compound	space group	case	functional	remark	result	measured
Ag$_{5}$HgIn$_{2}$	Amm2	-	r2SCAN+rVV10	-	formation energy -0.04 eV per atom	-
LaCoInO$_{5}$	P2$_{1}$/c	-	r2SCAN+U	-	volume 12.1 Å³ per atom	-
NbMn$_{2}$	I4/mmm	ISPIN = 1	r2SCAN+rVV10	-	formation energy 0.28 eV per atom	NbMn2 (P63/mmc): formation enthalpy -45.2 kJ/mol (at 298 K, by drop calorimetry)
ScHf3(CN2)3N3	P21	-	r2SCAN+rVV10	-	net magnetic moment 0.00 μB per atom	-
Mn$_{5}$O$_{8}$	C2/m	-	r2SCAN+U	-	bulk modulus 157 GPa	-
GdAsO3	P63/mmc	-	HSE06 hybrid DFT	-	theoretical band gap 2.23 eV	-
NbFe2	Fd-3m	double counting: fixed, bands: pbesol, kelvin: 600	PBEsol+DMFT at 600 K with a fixed double counting	-	magnetic ions' share of the states at the poorer edge of the gap by DMFT, taken as 0 if there is no gap or a wide band sets it 0.00 %	-
Ag$_{2}$ZnSn	P4/mmm	-	r2SCAN+rVV10	-	formation energy 0.08 eV per atom	-
MnRhO$_{2}$(SeO$_{3}$)	Pc	-	r2SCAN+U+rVV10	-	density 5.88 g/cm³; energy above competing phases 77 meV/atom; states at Fermi level 0.09 per eV per atom	-
HfTi$_{5}$Cr$_{6}$Ge$_{6}$	P$\bar{6}$2m	-	r2SCAN meta-GGA	-	largest atomic moment 2.45 μB; magnetisation 0.45 T; size of the spin polarisation at Fermi level 2 %; lead of parallel spins over the best other order 87 meV per magnetic atom	-
Ba$_{4}$P$_{2}$Te	I$\bar{4}$2d	-	r2SCAN+rVV10	-	formation energy -1.53 eV per atom	-
HfZrSnO5	P21/c, No. 14	-	r2SCAN+rVV10	-	net magnetic moment 0.00 μB per atom	-
PdGeSb$_{2}$S$_{6}$	C2/m	-	r2SCAN+rVV10	-	volume 23.5 Å³ per atom	-
RbMnTe$_{2}$	I$\bar{4}$m2	-	r2SCAN meta-GGA	-	density 4.62 g/cm³; energy above competing phases 140 meV/atom; cohesive energy 2.88 eV/atom; states at Fermi level 0.38 per eV per atom	-
YCoSn	Pnma	-	r2SCAN meta-GGA	-	shear modulus 51 GPa; Young's modulus 125 GPa	-
NaTlBr$_{4}$	P2$_{1}$/c	-	r2SCAN+rVV10	-	theoretical least direct gap 2.09 eV	-
AuGaHfO3	P21/c	-	r2SCAN+rVV10	-	density 10.91 g/cm³; energy above competing phases 81 meV/atom; cohesive energy 6.15 eV/atom; states at Fermi level 0.03 per eV per atom	-
Fe$_{2}$SBr$_{2}$	Cmc2$_{1}$	-	r2SCAN+rVV10	-	formation energy -0.61 eV per atom	-
Dy$_{2}$MoO$_{5}$	C2/m	-	HSE06 hybrid DFT	4f levels left out	theoretical least direct gap 1.26 eV	-
ZrP$_{2}$O$_{5}$F$_{4}$	P2$_{1}$/m	-	r2SCAN+rVV10	-	theoretical band gap 5.14 eV	-
MgSbTe$_{3}$	P$\bar{3}$m1	ISPIN = 1	r2SCAN+rVV10	-	formation energy -0.43 eV per atom	-
Cu$_{3}$VO$_{6}$	P$\bar{1}$	-	HSE06 hybrid DFT	-	theoretical least direct gap 1.70 eV; density 4.91 g/cm³	-
NbMoO2	Pmn21	-	r2SCAN meta-GGA	the magnetic order is undecided	net magnetic moment 0.18 μB per atom	-
Ca$_{2}$NiAg	Pnma	-	r2SCAN meta-GGA	-	formation energy -0.19 eV per atom	-
RuTaO4	I41md	-	r2SCAN meta-GGA	-	volume 11.2 Å³ per atom	-
AlBN$_{2}$	P2$_{1}$	-	r2SCAN meta-GGA	-	density 3.04 g/cm³; energy above competing phases 151 meV/atom; cohesive energy 6.19 eV/atom	-
MoCoPd$_{3}$P$_{5}$	P1	-	r2SCAN+rVV10	-	formation energy -0.41 eV per atom	-
L21 Ru$_{2}$MnSn	-	-	r2SCAN meta-GGA	-	formation energy -0.22 eV per atom	-
Ga$_{2}$GeTe$_{3}$	R3m	-	optB86b-vdW	-	net magnetic moment 0.00 μB per atom	-
Os$_{4}$Ge$_{3}$	Pnma	ISPIN = 1	r2SCAN meta-GGA	-	formation energy 0.29 eV per atom	-
PrCuO$_{3}$	Imma	-	r2SCAN+U	4f moments left out	net magnetic moment 0.00 μB per atom	-
Co4Al	I4/m	-	derived from the RPA on the volume (on r2SCAN's orbitals)	-	density by the RPA 7.64 g/cm³	-